| Crystal | Space group | Case | Method | Remark | Result | expt. |
|---|---|---|---|---|---|---|
| LaMgSi | I41md | - | PET-OMAD-S (machine-learned potential) | - | E_form -0.40 eV per atom | - |
| Cs2MgC2O6 | R-3m, no. 166 | - | G0W0+BSE | - | lowest direct exciton binding energy 1.486 eV; refractive index at 589 nm including excitonic effects 1.659 | - |
| zinc(II) sulfide | R3m, no. 160 | on the lattice of ZnSe | r2SCAN | without LO-TO splitting | highest phonon wavenumber at q = 0 (without LO–TO splitting) 288 cm-1 | unstrained ZnS (F-43m): highest zone-centre phonon 276.9 cm⁻¹ (inelastic neutron scattering at room temperature) |
| B4N2PAs | P3m1 | - | MS-B86bl | - | DOS within ~0.2 eV of EF 0.051 states/eV per atom | - |
| Sc2IrCu | Fm-3m | +0.8% biaxial strain in the (110) plane | HSE06 | - | average volume per atom 17.0 Å³/atom | - |
| CrAu2 | Fmmm, no. 69 | - | PBEsol+DMFT | - | calculated band-gap energy 0.00 eV | - |
| SbB3O6 | C2, no. 5 | - | mTASK | - | effective mass of electrons 0.96 mₑ | - |
| HfScCoNi | Amm2, no. 38 | - | r2SCAN | - | lowest optical phonon frequency at Γ (imaginary shown as negative) 121.6 cm-1 | - |
| IrPt2Cu | Pmmm, no. 47 | - | r2SCAN | - | lowest optical phonon frequency at Γ (imaginary shown as negative) 97.05 cm-1 | - |
| LaGa3Al4 | P4/mmm, no. 123 | - | PBEsol | - | E_form -0.26 eV per atom | - |
| gallium(III) antimonide | - | - | PET-MAD-S 1.6 (machine-learned potential) | - | average volume per atom 28.9 Å³/atom | - |
| FeMn | Pm-3m | - | r2SCAN-L | - | magnetic moment per atom 1.54 μB/atom | - |
| Lu3NbN4 | Cmmm, no. 65 | - | PBEsol | - | E_form -1.77 eV per atom | - |
| 2H-carborundum | - | +6.75% shear strain between [11-20] and [1-100] | PBEsol+D3(BJ) | - | calculated band-gap energy 1.64 eV | unstrained SiC (2H, P63mc): band gap 3.2 eV |
| Li2CuP | F-43m, no. 216 | - | PBEsol | doubtful: two programs disagree under PBEsol | direction-averaged lattice contribution to the thermal conductivity at 300 K 2.752 W/(m K); mean phonon thermal conductivity κph at 300 K, excluding phonon-isotope scattering 2.790 W/(m K) | - |
| Rb2AuCl | Cmcm, no. 63 | -2.4% uniaxial strain along [010] | r2SCAN | without LO-TO splitting | highest phonon wavenumber at q = 0 (without LO–TO splitting) 164 cm-1 | - |